MoY2Ca3O9 in P-3m1 was studied in r2SCAN, where its volume equals 15 Å³ per atom.

Within PET-MAD-S 1.6+D3(BJ) (machine-learned potential), SnCs2F4I2 in I4/mmm is found to have a volume of 28 Å³ per atom.

MnK2Br4 in I4/mmm was studied in PBEsol+DMFT (remark: not the ground state), where its largest lasting moment of a d shell in the paramagnet equals 4.856 μB and its largest instantaneous moment of a d shell equals 4.870 μB.

Al2W3Mo2Ta in C2 ((001)-plane biaxial strain: -1.5%) was studied in r2SCAN, where its theoretical band gap equals 0.0 eV.

Ir2RhTe8 in P-1 was studied in HSE06, where its density of states within about 0.4 eV of the Fermi level equals 0.274 states/eV per atom.

Within r2SCAN0, C4H9PO4S in Pc (uniaxial strain ∥ [001]: +3%, transverse dimensions constant) is found to have a theoretical smallest direct gap of 6.471 eV.

NiAl in C2/m ((001)-plane biaxial strain: -3%) was studied in PBEsol, where its theoretical band gap equals 0.0 eV. When unstrained NiAl (CsCl structure, Pm-3m) is measured, the band gap is 0 eV (metallic, no gap).

Hf4BC3 in Pm-3m (+1.6% uniaxial strain along [111]) was studied in r2SCAN, where its volume equals 13 Å³ per atom.

BaO in P63mc was studied in DD-RSH-CAM, where its theoretical band gap equals 4.8 eV. Experiment gives BaO (NaCl structure, Fm-3m) a band gap of 3.98 eV (2 K, direct, at X).

Co8Fe in I4/mmm (under uniaxial strain of -1% in the [110] direction) was studied in EAM (force field), where its volume equals 11 Å³ per atom.

Within PBEsol, PbAgSm in P6_3mc (+0.75% [1-100]/[0001] shear strain) is found to have a largest spin moment on one atom of 5.630 μB and a shear stress of 0.237 GPa.

Ba2Sc2P2O in I4/mmm was studied in BLYP, where its formation energy equals -1.8 eV per atom.

Within PBEsol+DMFT, ZrPt2Ni in I4/mmm is found to have a largest lasting moment of a d shell in the paramagnet of 0.173 μB, a largest instantaneous moment of a d shell of 1.013 μB and a mass enhancement of the quasiparticles of 1.319.

Within HSE06, ordered In0.5Ga0.5P0.5Sb0.5 in P3m1 is found to have a formation energy of -0.3 eV per atom.

Within PBEsol, CrB-type MnB ((010)-plane biaxial strain: +1.6%) is found to have a lattice constant a of 2.959 Å, a lattice constant b of 7.464 Å, a lattice constant c of 2.983 Å, a density of 6.628 g/cm³, a mean distance to the nearest neighbour of 1.985 Å and a shortest distance from Mn to its first shell of neighbours of 2.156 Å. In the lab, MnB (Cmcm) shows a = 3.01, b = 7.639, c = 2.942 Å (single crystal, single-crystal X-ray diffraction, on the paper's own axes). In the lab, unstrained MnB (Pnma) shows a density of 6.37 g/cm³ (X-ray density).

Within HSE06+D3(BJ), C6Cl2N2S4 in P2_1/c (at p = 2 GPa) is found to have a mean electron effective mass of 1.11 electron masses.

Within mBEEF, Ag2PbC2O6 in P-3 (remark: doubtful: it includes the strain energy of another functional's geometry) is found to have a formation energy of -1.1 eV per atom.

α-WLa2O6 (under biaxial strain of -2.25% in the (001) plane, other dimensions fixed) was studied in HSE06 (remark: doubtful), where its hole mass (harmonic mean over directions) equals 2.310 m_e.

Within WC, Ca4Sr4Ba in I4/mmm is found to have a theoretical band gap of 0.0 eV.

Within LDA, ErSH in P-6m2 is found to have a net magnetic moment of 1.0 μB per atom.

Within SevenNet-l3i5 (machine-learned potential), HfCr2TiN2 in Pm is found to have a shear modulus (Hill average) of 57.32 GPa, a Young's modulus (Hill average) of 155.2 GPa, a Poisson's ratio (Hill average) of 0.354, a longitudinal speed of sound in a polycrystal of 5.440 km/s, a transverse speed of sound in a polycrystal of 2.588 km/s and an elastic Debye temperature of 383.0 K.

Heusler GaCo2Fe (at p = 6 GPa) was studied in PBEsol, where its net magnetic moment equals 1.2 μB per atom. Measurements on GaCo2Fe (Fm-3m) at ambient pressure find a saturation moment per atom of 1.26 μB.

ordered Ga0.75Al0.25P0.5Sb0.25As0.25 in P1 (at p = 4 GPa) was studied in GFN1-xTB (tight binding), where its volume equals 22 Å³ per atom.

Within PET-OMat-S (machine-learned potential), CaLaNi2Si4 in Amm2 is found to have a formation energy of -0.7 eV per atom.